Calculated properties

[HSE06] ordered Mg₀.₂Cd₀.₈O, (001)-oriented film, thickness ≈ 9 Å: calculated band gap = 1.62 eV
[r²SCAN] titanium tin sulfide TiSnS₄ (Imma), (110) facet, t_film = 7.5 Å: mean distance to the nearest neighbour = 2.389 Å, distance between the film's outermost nuclei = 5.691 Å, shortest distance between two atoms = 2.317 Å
[HSE06] ceria (CeO₂) (Fm3̄m), K on the Ce site, substituted fraction x = 1/8: calculated widest gap near the Fermi level = 2.725 eV, calculated gap between filled and empty levels = 0.000 eV, net spin moment of the cell = 3 μB, largest spin moment on one atom = 0.242 μB; vs observed: undoped CeO2 (fluorite, Fm-3m): band gap 3.2 eV (single crystal, UV-visible absorption)
[r²SCAN] Zr₂FePtSbAs (Cc): calculated band gap = 1.23 eV
[LDA] magnesium cadmium tin oxide MgCd₂SnO₄ (Amm2), neutral interstitial Mg, calculated in a cell of 32 atoms (remark: doubtful): net spin moment of the cell = 0.214 μB, largest spin moment on one atom = 0.086 μB
[PBEsol+D3] CdCl2-type magnesium chloride: energy of formation = -2.01 eV/atom; vs observed: formation enthalpy -153.2 kcal/mol (298 K)
[HISS] francium sodium aluminum chloride Fr₂NaAlCl₆ (Fm3̄m): calculated widest gap near the Fermi level = 6.278 eV, calculated gap between filled and empty levels = 6.278 eV
[r²SCAN] δ′-dititanium nitride (I4₁/amd), (101) facet, t_film = 7.4 Å: density of states within about 0.2 eV of the Fermi level = 0.819 states/eV per atom
[HSE06] Cd₅ZnSTe₅ (P3m1), neutral vacant Cd site (site 4 of 5), calculated in a cell of 36 atoms (remark: doubtful): net spin moment of the cell = 0.000 μB
[vdW-DF2] Hf3SiN, (110) film, about 10 Å thick (on the ordered crystal's own axes), with Zr for the outermost Hf: work function = 3.88 eV
[PBEsol+D3] BeH2 (I-42d): volume = 7.0 Å³/atom; vs observed: BeH2 (Ibam): volume 8.09 Å³/atom (diffraction)
[PBEsol] intermetallic Sc₃Pd₂In₃ (P6̄2m), (101̄0) facet, t_film = 19.2 Å: density of states within about 0.2 eV of the Fermi level = 0.715 states/eV per atom
[r²SCAN] magnesium manganese phosphide MgMnP (P4/nmm), Pb on the Mg site, substituted fraction x = 1/8: density of states within about 0.4 eV of the Fermi level = 0.428 states/eV per atom, spin polarisation near the Fermi level = -25.30 %, net spin moment of the cell = 29.63 μB, largest spin moment on one atom = 3.700 μB
[HSE12s+SOC] GaAl₄PAs₄ (Imm2), (100) facet, t_film = 6.0 Å: electron affinity = 4.93 eV
[HSE06] Nb2Ni7 (C2/m), (001) surface, 11.7 Å film: density of states within about 0.2 eV of the Fermi level = 0.541 states/eV per atom
[PBEsol] TiMo3 (Cmmm), (010) surface, 4.5 Å film: surface energy = 2.83 J/m2
[HSE06] intermetallic PdNi₄ (I4/m), (110) facet, t_film = 8.0 Å: calculated band gap = 0.00 eV
[Stillinger-Weber (force field)] Hg3Zn2Te5 (Imm2): volume = 31.5 Å³/atom
[HSE06] ordered Mg₀.₄Cd₀.₆Te (Imm2), (100) facet, t_film = 9.2 Å: electron affinity = 3.39 eV
[r2SCAN+SOC] CdInAsS (R3m): hole mass (harmonic mean over directions) = 0.100 m_e
[r2SCAN+rVV10] Pt₂S₂SeTe (P2/m): lattice constant a = 6.388 Å, lattice constant b = 3.694 Å, lattice constant c = 10.89 Å
[PBEsol] intermetallic Ba₅Ca (P6̄2m), (101̄0) facet, t_film = 19.1 Å (remark: doubtful: the cells may differ in a second way, such as a distortion that only some of them made, so their differences needn't come from the stated change): surface energy = 0.40 J/m2
[PBEsol] MgCd₃Se₂Te₂ (P3m1), neutral vacant Mg site (next to 3 Se and 1 Te), calculated in a cell of 48 atoms (remark: doubtful: the moment doesn't fit the electron count, so bands are partly filled on this k-mesh): net spin moment of the cell = 1.111 μB, largest spin moment on one atom = 0.137 μB
[HSE06] NaLi2Sb (Fm-3m), neutral Na-on-Li antisite, 32-atom cell, from the pure elements (remark: doubtful: it includes the strain energy of another functional's geometry): defect formation energy = 0.61 eV